rVV10 predicts that rhombohedral Ga<sub>2</sub>RaBr<sub>6</sub> (R3) has a formation energy of -1.45 eV per atom. SG4 gives TiIr3 (P63/mmc) (remark: doubtful: it includes the strain energy of another functional's geometry) a formation energy of -0.66 eV per atom. r2SCAN gives V4Fe4Ir5 (I4/m) a formation energy of -0.14 eV per atom. SG4 gives monoclinic Bi<sub>3</sub>Na<sub>6</sub>K<sub>6</sub>Sb (Cm) (remark: doubtful: it includes the strain energy of another functional's geometry) a formation energy of -0.34 eV per atom. r2SCAN predicts that tetragonal Pd<sub>3</sub>Pt<sub>12</sub>Cr (P4/mmm) has a formation energy of -0.11 eV per atom. r2SCAN+SOC predicts that cubic PoSe<sub>3</sub> (Im-3m) (remark: doubtful: it includes the strain energy of another functional's geometry) has a formation energy of 0.17 eV per atom. HSE06 gives monoclinic Cu2GeS3 (Cc) a formation energy of -0.43 eV per atom. Experimentally, Cu2GeS3 (Cc) has a formation enthalpy of -214 kJ/mol (by electromotive force measurements). r2SCAN predicts that tetragonal ordered NaIn<sub>0.5</sub>Ga<sub>0.5</sub>Se<sub>2</sub> (I-4) has a formation energy of -1.01 eV per atom. HSE06 predicts that cubic K<sub>2</sub>SBr<sub>6</sub> (Fm-3m) has a formation energy of -0.84 eV per atom. r2SCAN predicts that monoclinic SnPbSTe (P2<sub>1</sub>/m) has a formation energy of -0.44 eV per atom. MACE-MPA-0 (machine-learned potential) predicts that rhombohedral CuCo<sub>2</sub>Sc<sub>4</sub> (R-3m) has a formation energy of -0.24 eV per atom. HSE06 predicts that monoclinic SrSbS<sub>2</sub>I (P2<sub>1</sub>/m) has a formation energy of -1.21 eV per atom. LDA predicts that cubic ordered NbW<sub>0.5</sub>Mo<sub>0.5</sub> (Fm-3m) (remark: doubtful: it includes the strain energy of another functional's geometry) has a formation energy of -0.07 eV per atom. PET-OMat-S (machine-learned potential) gives hexagonal PdCu<sub>3</sub>Co<sub>12</sub> (P-6m2) a formation energy of 0.05 eV per atom. MS1 gives orthorhombic AlNi<sub>2</sub>Ge<sub>3</sub> (C222<sub>1</sub>) (remark: doubtful: it includes the strain energy of another functional's geometry) a formation energy of -0.35 eV per atom. PET-OMat-S (machine-learned potential) predicts that tetragonal MoNbN (P4/nmm) has a formation energy of -0.71 eV per atom. rVV10 predicts that monoclinic Sn<sub>2</sub>Ti<sub>2</sub>NbS<sub>10</sub> (C2/m) has a formation energy of -0.96 eV per atom. PBEsol+D3 gives orthorhombic ordered K<sub>2</sub>CuAs<sub>0.5</sub>Sb<sub>0.5</sub> (Amm2) a formation energy of -0.28 eV per atom. r2SCAN+D3(BJ) gives V2RhPd2 (I4/mmm) (remark: doubtful: it includes the strain energy of another functional's geometry) a formation energy of -0.34 eV per atom. mBEEF gives tetragonal AlNi<sub>2</sub>Mg (P4/mmm) (remark: doubtful: it includes the strain energy of another functional's geometry) a formation energy of -0.52 eV per atom. r2SCAN gives T-yttrium niobate a formation energy of -3.47 eV per atom. LDA gives rhombohedral Ag<sub>3</sub>K<sub>3</sub>Sb<sub>2</sub> (R-3m) a formation energy of -0.33 eV per atom. PBEsol predicts that trigonal ordered La<sub>3</sub>MnIn<sub>0.5</sub>Ga<sub>0.5</sub>S<sub>7</sub> (P3) (remark: not the ground state) has a formation energy of -1.65 eV per atom. rev-vdW-DF2 predicts that monoclinic Ca<sub>2</sub>ZnNBi (P2<sub>1</sub>/m) (remark: doubtful: it includes the strain energy of another functional's geometry) has a formation energy of -0.77 eV per atom.